{"compound": "Y₅Te₆", "space_group": "C2/m, monoclinic", "method": "r2SCAN+rVV10", "remark": "metallic, and in good metals electrons carry most of the heat", "bulk modulus divided by modulus of rigidity": 1.63, "longitudinal sound velocity [km/s]": 4.02, "speed of sound (transverse waves) [km/s]": 2.34, "average sound velocity [km/s]": 2.59, "Debye temperature θD [K]": 246, "minimal lattice thermal conductivity (k_min) [W/(m·K)]": 0.49}
{"compound": "FeSnRuO₆", "space_group": "P4₂nm, tetragonal", "method": "r2SCAN+U", "avg. Bader charge (Fe) [e]": 1.99, "avg. Bader charge (Sn) [e]": 2.61, "avg. Bader charge (Ru) [e]": 2.21, "avg. Bader charge (O) [e]": -1.13}
{"compound": "Ta2Co3P", "space_group": "P63/mmc", "method": "r²SCAN", "volume-normalised absorption cross-section of a small spherical particle in water over 400–700 nm [μm²/μm³]": 12, "volume-normalised absorption cross-section of a small spherical particle in water over 700–1350 nm [μm²/μm³]": 3.8}
{"compound": "Gd₃NCl₆", "space_group": "P1̄, triclinic", "method": "r²SCAN", "second-order elastic constant C24 [GPa]": 5.2, "second-order elastic constant C25 [GPa]": -1.9, "second-order elastic constant C26 [GPa]": 5.8, "second-order elastic constant C34 [GPa]": 2.8, "second-order elastic constant C35 [GPa]": 2.4, "second-order elastic constant C36 [GPa]": 1.2}
{"compound": "GeSi2S6", "space_group": "C2/c", "method": "r²SCAN", "electron effective mass m* [m0]": 0.69}
{"compound": "Co2NiGa8", "space_group": "Cmmm", "method": "r²SCAN", "plasma energy ħω_p [eV]": 3.93, "√⟨v_F²⟩ [×10⁵ m/s]": 4.35, "bulk resistivity × electron mean free path [×10⁻¹⁶ Ω m²]": 16.1, "lowest Drude plasma frequency [eV]": 3.09, "ωp,max [eV]": 4.91, "product of bulk resistivity and mean free path (ρ0λ) along the optimal axis [×10⁻¹⁶ Ω m²]": 11.9}
{"compound": "Cd₃MnSe₄", "space_group": "P4̄3m, cubic", "method": "r2SCAN+rVV10", "nearest-neighbour Mn–Se distance [Å]": 2.53, "nearest-neighbour Cd–Se distance [Å]": 2.64}
{"compound": "ordered Hf₀.₅Ti₀.₅O₂", "space_group": "P1̄, triclinic", "method": "r²SCAN", "second-order elastic constant C44 [GPa]": 57.2, "second-order elastic constant C55 [GPa]": 75.8, "second-order elastic constant C66 [GPa]": 97.1, "second-order elastic constant C14 [GPa]": 27.2, "second-order elastic constant C15 [GPa]": 32.0, "second-order elastic constant C16 [GPa]": -12.2}
{"compound": "MnGeOTe", "space_group": "P2₁/m, monoclinic", "method": "r2SCAN + spin-orbit coupling", "MAE density [MJ/m³]": 0.15, "magnetic anisotropy energy (MAE) [meV per magnetic atom]": 0.069}
{"compound": "AuTeSe", "space_group": "P3m1, trigonal", "method": "r2SCAN+rVV10", "reflectivity at 450 nm [%]": 76, "reflectivity at 550 nm [%]": 86, "reflectivity at 633 nm [%]": 87, "reflectivity at 650 nm [%]": 87}
{"compound": "IrPdCuSn", "space_group": "F4̄3m, cubic", "method": "r²SCAN", "imaginary part of the interband dielectric function at 3 eV": 9.2, "imaginary part of the interband dielectric function at 5 eV": 6.9}
{"compound": "Cs2LiAcBr6", "space_group": "P21/c", "method": "r2SCAN+rVV10", "nearest-neighbour Li–Br distance [Å]": 2.72, "nearest-neighbour Ac–Br distance [Å]": 3.00, "nearest-neighbour Cs–Br distance [Å]": 3.68}
{"compound": "ordered KGa₀.₅Al₀.₅F₃", "space_group": "R3̄, rhombohedral", "method": "HSE", "calculated minimum direct energy gap [eV]": 5.74, "calculated fundamental gap including spin–orbit effects [eV]": 5.61}
{"compound": "MgS", "space_group": "Pmmn", "method": "r²SCAN", "V/N [Å³/atom]": 24.4, "measured": "MgS (Fm-3m): volume = 17.61 Å³/atom (diffraction)"}
{"compound": "Na₂NiRh₃F₁₂", "space_group": "R3̄m, rhombohedral", "method": "r2SCAN+U", "calculated E_gap [eV]": 0.00}
{"compound": "MgPd₄Pt", "space_group": "Cmmm, orthorhombic", "method": "r²SCAN", "4d orbital population per Pd atom (occupied states)": 9.4, "occupied Pd 4d band centre relative to EF [eV]": -2.63, "5d orbital population per Pt atom (occupied states)": 9.1, "occupied Pt 5d band centre relative to EF [eV]": -2.96}